Simulation summary

We ran PET-OMat-S (machine-learned potential) on c-boron nitride and found that its volume is 5.9 Å³ per atom. Measurements on it find a volume of 5.91 Å³/atom (diffraction).
When β-trisilicon tetranitride (+2.4% axial strain in the [1-100] direction) is calculated with PET-OMat-S (machine-learned potential), the volume is 10.7 Å³ per atom. As measured, unstrained Si3N4 (P63/m) has a volume of 10.39 Å³/atom (150 K, diffraction).
We ran PET-OMat-S (machine-learned potential) on ordered Sn0.4Si0.6 (space group R3m, no. 160) and found that its volume is 26.3 Å³ per atom.
When zinc monoxide (ZnO) (space group P4/nmm, no. 129) is calculated with LDA (remark: doubtful: it relaxed to a cell whose proportions differ from the given one's by over 8%), the volume is 10.4 Å³ per atom. In the lab, ZnO (P63mc) shows a volume of 11.90 Å³/atom (293 K, diffraction).
We ran PET-OMat-S (machine-learned potential) on ordered PdNiGe0.5Si0.5 (space group P-6m2, no. 187) and found that its volume is 13.3 Å³ per atom.
When cubic SrZrO3 (space group Pm-3m) is calculated with PBE, the volume is 14.5 Å³ per atom. In experiments on SrZrO3 (Pnma), the volume is 13.79 Å³/atom (diffraction).
We ran PBEsol on Sc2InYN4 (space group P2/m, no. 10) and found that its volume is 12.3 Å³ per atom.
When LaYH2O4 (space group Pm, no. 6) is calculated with PBE, the volume is 12.4 Å³ per atom.
We ran PBE on Ti3CoPd2Ge3 (space group Amm2) (-2% uniaxial strain along [001]) and found that its volume is 15.1 Å³ per atom.
When HfSnO4 (space group Cmmm, no. 65) is calculated with MACE-MPA-0 (machine-learned potential), the volume is 12.7 Å³ per atom.
When ordered Ge0.25Si0.75O2 (space group C2/m, no. 12) is calculated with SevenNet-0+D3(BJ) (machine-learned potential), the volume is 8.3 Å³ per atom.
When ordered In0.75Ga0.25N (space group P6_3mc, no. 186) is calculated with GFN1-xTB (tight binding), the volume is 16.1 Å³ per atom.
When sodium zinc orthosilicate (Na2ZnSiO4) (space group Pc, no. 7) (-2.4% isotropic strain within the (001) plane) is calculated with r2SCAN, the volume is 12.2 Å³ per atom. In experiments on unstrained Na2ZnSiO4 (Pc), the volume is 12.51 Å³/atom (diffraction).
We ran PBE on ordered NiSi0.25Ge0.75 (space group Pm, no. 6) (+2% isotropic strain within the (001) plane) and found that its volume is 13.6 Å³ per atom.
We ran PBE on PdAuSn8 (space group C222, no. 21) and found that its volume is 26.2 Å³ per atom.
We ran PBE on Sc2Al3BN6 (space group P3m1, no. 156) and found that its volume is 11.2 Å³ per atom.